Computed values

According to HSE06+D3, cubic F2Sr [Fm-3m] has a volume of 15.9 Å3/atom. Experiment gives it a volume of 16.26 Å³/atom (diffraction). According to BEEF-vdW, L12 Pt3Tm (remark: 4f moments left out) has a net magnetization of 0.00 μB per atom. At the HSEsol level, CdCl2 [R-3m] shows a volume of 26.7 Å3/atom. In the lab, it shows a volume of 24.94 Å³/atom (diffraction). At the PET-OMATPES (a learned potential that was trained on r2SCAN), at its own relaxed structure and not DFT's level, In2Te3 [Imm2] shows an enthalpy of formation of -0.46 eV/atom. As measured, In2Te3 (F-43m) has a formation enthalpy of -192 kJ/mol. According to B3LYP, B3Cd4GdO10 [Cm] has a calculated Eg of 3.89 eV. At the BLYP level, CrB-type HfPt shows a volume of 19.9 Å3/atom. Experimentally, HfPt (Pm-3m) has a volume of 16.85 Å³/atom (diffraction). According to RPBE, chiolite (Al3F14Na5) has an enthalpy of formation of -3.12 eV/atom. Measurements on it find a formation enthalpy of -7581.4 kJ/mol (chiolite, single crystal, 298.15 K, solid-electrolyte emf). At the DFT (PBE) level, BeTe [F-43m] shows an enthalpy of formation of -0.36 eV/atom. According to r2SCAN+rVV10, O21Se6Sr4V2 [Fdd2] has a volume of 14.5 Å3/atom. Experiment gives it a volume of 14.90 Å³/atom (296 K, diffraction). At the optB88-vdW level, CdCu2S4Si [Pmn21] shows a unit-cell parameter a of 7.665 Å, a b lattice parameter of 6.491 Å and a lattice parameter c of 6.292 Å. In experiments on it, a = 7.6, b = 6.48, c = 6.25 Å (diffraction, on the paper's own axes). According to HSEsol, alpha-C2SiTi3 has an isotropic shear modulus of 166 GPa, an E_iso of 396 GPa, an isotropic Poisson ratio ν of 0.192, an elastic tensor component C11 of 425 GPa, an elastic tensor component C12 of 102 GPa and an elastic tensor component C13 of 115 GPa. Experiment gives C2SiTi3 (P63/mmc) a shear modulus of 134 GPa (ceramic), a Young's modulus of 330 GPa (approximate) and a Poisson's ratio of 0.2 (polycrystal). At the rev-vdW-DF2 level, higher manganese silicide Mn15Si26 shows a spin moment of manganese of 0.00 μ_B. At the BLYP level, FeGdO3 perovskite shows a high-frequency dielectric constant ε∞ of 11.7. According to r2SCAN with independent particles and HSE06's gap, at 589 nm, spinel ZnGa2O4 [Fd-3m] (on the r2SCAN structure) has a refractive index (RI) of 1.91 and a double refraction of 0.000. When ZnGa2O4 (Fd-3m) is measured, the refractive index is 1.936 (spinel, single crystal, at 800 nm, ellipsometry). At the vdW-DF3-opt2 level, CeK2O8P2 [I41/amd] shows an enthalpy of formation of -2.70 eV/atom. At the vdW-DF3-opt2 level, rhombohedral B4C shows an enthalpy of formation of -0.04 eV/atom. Experimentally, it has a formation enthalpy of -17.1 kcal/mol, or -0.148 eV/atom (298 K).